Task: estimate the PET-OMAD-S (machine-learned potential) result for the sodium lithium lanthanum selenide NaLiLa₂Se₄ [No. 123] (remark: without LO-TO splitting).
Answer: highest zone-center phonon 170 cm⁻¹

Q: What does DFT-PBEsol give for orthorhombic palladium monosilicide (P = 1.5 GPa)?
A: The volume is 14.4 Å³ per atom.
In the lab, PdSi (Pnma) at ambient pressure shows a volume of 14.51 Å³/atom (diffraction).

Q: What does DFT (LDA) give for wurtzite cadmium sulfide [No. 186]?
A: The volume is 23.7 Å³ per atom.
Experiment gives CdS (P63mc) a volume of 25.12 Å³/atom (diffraction).

Q: What does DFT-PBEsol give for the barium calcium rhenium sulfide Ba₂CaReS₆ [No. 87] (-2% [001] uniaxial strain)?
A: The lattice constant a is 6.902 Å, the lattice constant c is 9.976 Å, the density is 4.845 g/cm³, the mean distance to the nearest neighbour is 2.534 Å, the shortest distance from S to its first shell of neighbours is 2.339 Å and the longest distance from S to its first shell of neighbours is 2.342 Å.